MACE-MPA-0 (machine-learned potential) gives LaAg2In (Fm-3m) (+2.25% biaxial strain in the (110) plane) a volume of 24.5 Å³/atom. Experimentally, unstrained LaAg2In (Fm-3m) has a volume of 22.90 Å³/atom (diffraction).

DFT (PBE) gives Hf2Ti5N7 (Immm) (-1.2% biaxial strain in the (001) plane) a density of states within about 0.4 eV of the Fermi level of 0.378 states/eV per atom.

r2SCAN meta-GGA gives WTaB4 (No. 187) a density of states within about 0.4 eV of the Fermi level of 0.216 states/eV per atom.

r2SCAN meta-GGA predicts that Ag2BiSn (P-6m2) (remark: doubtful: it includes the strain energy of another functional's geometry) has an energy of formation of 0.22 eV/atom.

MACE-MPA-0 (machine-learned potential) gives Ga2InBiO6 (No. 164) a shear modulus (Hill average) of 59.82 GPa, a Young's modulus (Hill average) of 158.8 GPa, an elastic constant C11 of 213.8 GPa, an elastic constant C12 of 125.9 GPa, an elastic constant C13 of 119.2 GPa and an elastic constant C33 of 225.4 GPa.

DFT (PBEsol) predicts that Ni2Ir3FeSi3 (No. 156) has a net moment of 0.22 μB/atom.

DFT (PBE) gives CuSiSb2 (No. 123) (remark: doubtful) a mean Fermi velocity of 10.17 10⁵ m/s.

GFN1-xTB (tight binding) predicts that GaInN2 (No. 156) (+1% uniaxial strain parallel to [11-20]) has an energy relative to the unstrained cell of 0.481 meV/atom and a uniaxial stress, positive in tension of 1.031 GPa.

r2SCAN meta-GGA gives rock-salt PbSe (Fm-3m) a lattice constant a of 6.178 Å, a density of 8.062 g/cm³ and a mean distance to the nearest neighbour of 3.089 Å. Experimentally, it has a = 6.127 Å (NaCl type, 300 K) and a density of 8.1 g/cm³ (clausthalite, 288 K).

DFT (PBE) gives Al2PN (No. 115) (remark: without LO-TO splitting) a top optical phonon of 508 cm-1.

r2SCAN meta-GGA gives SnPbCSe (No. 160) (at a pressure of 2 GPa) a calculated smallest direct gap of 1.051 eV.

DFT (PBEsol) predicts that SiO2 (No. 141) (remark: doubtful) has an energy relative to the P6222 structure of 119.6 meV/atom.

DFT (PBEsol) gives ZrHf2CN2 (No. 164) (+1% uniaxial strain parallel to [0001]) a calculated band gap of 0.00 eV.

r2SCAN meta-GGA gives MgSnZnO3 (P3m1) an energy of formation of -1.79 eV/atom.

DFT (PBE) predicts that Al6Ru3Ti (No. 38) (at a pressure of 10 GPa) has a density of states within about 0.2 eV of the Fermi level of 0.394 states/eV per atom.

DFT (PBEsol) gives Cu3Au-type Cu3Pd (-3% equibiaxial strain in (001)) a density of states within about 0.2 eV of the Fermi level of 0.355 states/eV per atom, a mean Fermi velocity of 7.123 10⁵ m/s, an energy relative to the unstrained cell of 14.39 meV/atom and a mean in-plane stress, positive in tension of -6.673 GPa.

DFT (PBE) predicts that polar orthorhombic ZrO2 has a hole mass (harmonic mean over directions) of 1.923 m_e.

DFT (PBE) predicts that zinc-blende ZnS (F-43m) (-2% uniaxial strain along [111]) has a calculated smallest direct gap of 2.169 eV. Experiment gives unstrained ZnS (cubic, F-43m) a band gap of 3.67 eV (298 K).

DFT (PBEsol) gives AlGaSb2 (No. 160) a lowest optical phonon at the zone centre (negative if imaginary) of 43.96 cm⁻¹.

MACE-MPA-0 (machine-learned potential) predicts that AgNbO3 (P4/mbm) has a volume of 12.7 Å³/atom. Measurements on AgNbO3 (Pbcm) find a volume of 12.15 Å³/atom (292 K, diffraction).

DFT-LDA gives NiClI (No. 160) (at a pressure of 2 GPa) a largest spin moment on one atom of 1.083 μB.

DFT-LDA predicts that GeBi4Te7 (P-3m1) has a mean electron mass of 0.11 m_e. In experiments on GeBi4Te7 (P-3m1), the electron mass is 0.27 m_e (298 K, conductivity mass, strongly degenerate n-type, plasma-edge reflectivity).

DFT (PBE) predicts that TaWSSe3 (P3m1) (remark: doubtful: it includes the strain energy of another functional's geometry) has an energy of formation of -0.74 eV/atom.

DFT (PBEsol) gives Fe2SeTe (No. 187) (-3% uniaxial strain parallel to [1-100]) a volume of 15.9 Å³/atom.

MACE-MPA-0+D3(BJ) (machine-learned potential) predicts that Sc2LaN3 (No. 164) has a bulk modulus of 171 GPa.

HSE06 hybrid DFT predicts that Pb2SSe (No. 166) has a calculated smallest direct gap of 0.673 eV. As measured, PbS0.5Se0.5 (alloy, Fm-3m) has a band gap of 0.33 eV (300 K).

DFT (PBEsol) predicts that Sc3TaO7 (C2221) (+1.6% biaxial strain in the (010) plane) has a volume of 11.8 Å³/atom.

HSE06@PBE gives Hf2SnSiO8 (No. 3) a calculated smallest direct gap of 5.491 eV.

r2SCAN meta-GGA gives FeLi5Ge2O8 (No. 5) a net moment of 0.31 μB/atom.

DFT (PBE) gives Y2SSe2 (No. 187) a hole mass (harmonic mean over directions) of 0.289 m_e.

DFT (PBEsol) predicts that Na4Br3Cl (No. 221) (at a pressure of 2 GPa) has a hole mass (harmonic mean over directions) of 0.936 m_e.

MS2 gives ZrGeO4 (I41/a) a calculated band gap of 4.34 eV.